First-principles data

formula	symmetry	case	method	result	measured
SrMgSe2	No. 166	La_Sr center, 1 of 7 replaced	DD-r2SCANH	calculated largest eigenvalue gap in the neighborhood of the Fermi level 3.093 eV; calculated energy separation between the highest filled and lowest empty states 0.000 eV	-
Ga3AlP3As	Pmm2	Pb substituting for Al, 1 in 4	revTPSS	calculated largest eigenvalue gap in the neighborhood of the Fermi level 0.634 eV; calculated energy separation between the highest filled and lowest empty states 0.000 eV	-
Ca2SnO4	No. 55	Mn_Sn center, 1 of 8 replaced	HSE06 hybrid DFT	calculated largest eigenvalue gap in the neighborhood of the Fermi level 3.774 eV; calculated energy separation between the highest filled and lowest empty states 3.774 eV; net spin magnetic moment per cell 3 Bohr magnetons; maximum local spin moment 2.865 Bohr magnetons	undoped Ca2SnO4 (Pbam): band gap = 5.05 eV
Cd4Zn4S5Te3	P3m1	-	HISS	calculated largest eigenvalue gap in the neighborhood of the Fermi level 0.945 eV; calculated energy separation between the highest filled and lowest empty states 0.945 eV	-
hexagonal YInO3	No. 185	As_In center, 1 of 6 replaced	vdW-DF-cx	calculated largest eigenvalue gap in the neighborhood of the Fermi level 1.513 eV; calculated energy separation between the highest filled and lowest empty states 1.513 eV	undoped YInO3 (P63cm): band gap = 3.8 eV (powder, diffuse reflectance edge)
InGa3Se4	No. 44	As_Se center (site 3 of 4), 1 of 16 replaced	HSE06+D3(BJ)	calculated largest eigenvalue gap in the neighborhood of the Fermi level 1.064 eV; calculated energy separation between the highest filled and lowest empty states 0.000 eV	-
chalcopyrite ZnGeP2	-	Cd_Zn center, 1 of 10 replaced	HSE06 hybrid DFT	calculated largest eigenvalue gap in the neighborhood of the Fermi level 1.948 eV; calculated energy separation between the highest filled and lowest empty states 1.948 eV	undoped ZnGeP2 (chalcopyrite, I-42d): band gap = 2.2 eV (298 K)
epsilon-MoO3	-	Pd_Mo center, 1 of 8 replaced	r2SCAN meta-GGA	calculated largest eigenvalue gap in the neighborhood of the Fermi level 0.868 eV; calculated energy separation between the highest filled and lowest empty states 0.868 eV	undoped MoO3 (Pnma): optical gap = 3.05 eV (approximate)
YSc4In3N8	No. 6	P_N center (site 5 of 8), 1 of 16 replaced	GGA-PBEsol	calculated largest eigenvalue gap in the neighborhood of the Fermi level 0.796 eV; calculated energy separation between the highest filled and lowest empty states 0.796 eV	-
In2GaAl2N5	No. 119	Al_In⁰ center, 50 atoms per supercell	WC	calculated largest eigenvalue gap in the neighborhood of the Fermi level 1.096 eV; calculated energy separation between the highest filled and lowest empty states 1.096 eV	-
rhombohedral Sb2Te3	-	Hg_Sb center, 1 of 14 replaced	r2SCAN+rVV10	calculated largest eigenvalue gap in the neighborhood of the Fermi level 0.505 eV; calculated energy separation between the highest filled and lowest empty states 0.000 eV	undoped Sb2Te3 (tetradymite, R-3m): band gap = 0.3 eV (298 K)
CaWO4	No. 13	Mg_Ca center, 1 of 4 replaced	DD-RSH-CAM	calculated largest eigenvalue gap in the neighborhood of the Fermi level 6.506 eV; calculated energy separation between the highest filled and lowest empty states 6.506 eV	-
Na3LiWO5	No. 2	W_Na⁰ center (site 2 of 3), 40 atoms per supercell	HSE06 hybrid DFT	calculated largest eigenvalue gap in the neighborhood of the Fermi level 2.358 eV; calculated energy separation between the highest filled and lowest empty states 1.802 eV; net spin magnetic moment per cell 1 Bohr magnetons	-
P4N3Cl11	R3	S substituting for N, 1 in 6	r2SCAN meta-GGA	calculated largest eigenvalue gap in the neighborhood of the Fermi level 1.884 eV; calculated energy separation between the highest filled and lowest empty states 0.964 eV	-
rock salt BaO	No. 225	Ge_O center, 1 of 27 replaced	r2SCAN+D3(BJ)	calculated largest eigenvalue gap in the neighborhood of the Fermi level 0.878 eV; calculated energy separation between the highest filled and lowest empty states 0.000 eV	undoped BaO (rocksalt, Fm-3m): band gap = 4.0 eV
BaIn2O4	No. 11	Si_In center (site 1 of 2), 1 of 8 replaced	HSE06 hybrid DFT	calculated largest eigenvalue gap in the neighborhood of the Fermi level 3.107 eV; calculated energy separation between the highest filled and lowest empty states 0.000 eV	undoped BaIn2O4 (monoclinic, P21/c): band gap = 2.8 eV (powder, diffuse reflectance)